Computed values

crystal & space group & measured & functional & remark & result \\
\hline
Na2CuInBr6 & R3 & - & r²SCAN+rVV10 & - & ΔE_f -1.2 eV atom⁻¹ \\
cubic perovskite potassium cobalt fluoride & - & volume 13.49 Å³/atom (diffraction) & DFT-r2SCAN & - & atomic volume 13 Å³/atom \\
barium indium niobate & Fm-3m & - & r²SCANh & - & ΔE_f -2.9 eV atom⁻¹ \\
Bi2TbO4I & P4/mmm & - & DFT-HSE06 & 4f levels left out & theoretical lowest direct bandgap 2.75 eV \\
potassium bismuth sulfide & Fd-3m & KBiS2 (R-3m): volume 27.18 Å³/atom (293 K, diffraction) & DFT-r2SCAN & - & atomic volume 27 Å³/atom \\
KInSn2 & I-42d & - & DFT-r2SCAN & - & atomic volume 32 Å³/atom \\
Ga3Li11 & P2/m & - & DFT-PBE & - & ΔE_f -0.2 eV atom⁻¹ \\
ThNI & P4/nmm & - & r²SCAN+D4 & - & atomic volume 26 Å³/atom \\
K3SeS2 & P31m & - & DD-RSH-CAM with spin-orbit coupling & - & theoretical DD-RSH-CAM minimum direct gap minus fundamental gap 0.46 eV \\
Tl2NaKS4 & P4/mcc & - & DFT-r2SCAN & - & atomic volume 25 Å³/atom \\
BC3 & R-3m & - & r²SCAN+rVV10 & - & theoretical lowest direct bandgap 1.17 eV \\
Mo2Ti3C5 & R-3m & - & DFT-PBE & - & volumetric mass density 6.43 g/cm^3; decomposition energy ΔE_d (compound minus competing phases) 30 meV atom⁻¹; cohesive energy of the solid 7.30 eV atom⁻¹; electronic DOS g(E_F) 0.28 per eV per atom \\
VRbI3 & P6_3/mmc & - & DFT-PBE & - & ΔE_f -0.9 eV atom⁻¹ \\
AcCeBa3O6 & P3m1 & - & DFT-r2SCAN & - & G 33 GPa; Young modulus 87 GPa \\
trimanganese silicide & I4/mmm & - & DFT-r2SCAN & - & G 101 GPa; Young modulus 247 GPa \\
ZrMgN2 & R-3m & - & DFT-HSE06 & - & theoretical band gap 2.1 eV \\
NbTa2CaO6 & Immm & - & DFT-r2SCAN & - & volumetric mass density 8.12 g/cm^3; decomposition energy ΔE_d (compound minus competing phases) 25 meV atom⁻¹; cohesive energy of the solid 7.08 eV atom⁻¹; electronic DOS g(E_F) 0.10 per eV per atom \\
Ir2LuB2 & P6_222 & - & DFT-r2SCAN & - & volumetric mass density 13.55 g/cm^3; decomposition energy ΔE_d (compound minus competing phases) 27 meV atom⁻¹; cohesive energy of the solid 6.97 eV atom⁻¹; electronic DOS g(E_F) 0.32 per eV per atom \\
Ag6GeO4I2 & R3 & - & DFT-r2SCAN & - & ΔE_f -0.5 eV atom⁻¹ \\
Ga4Rb2O7 & P-1 & - & DFT-r2SCAN & - & ΔE_f -2.0 eV atom⁻¹ \\
SnMgNa2 & P6_3/mmc & - & DFT-PBE & - & ΔE_f -0.2 eV atom⁻¹ \\
V2CuNa2F14 & P2_1/c & - & r²SCAN+U+rVV10 & - & ΔE_f -2.7 eV atom⁻¹ \\
LuPbO2F & Pnma & - & DFT-r2SCAN & - & volumetric mass density 8.73 g/cm^3; decomposition energy ΔE_d (compound minus competing phases) 26 meV atom⁻¹; cohesive energy of the solid 5.70 eV atom⁻¹ \\
Mn4HgTe4 & I4/mmm & - & DFT-r2SCAN & - & net magnetization 0.0 Bohr magnetons per atom \\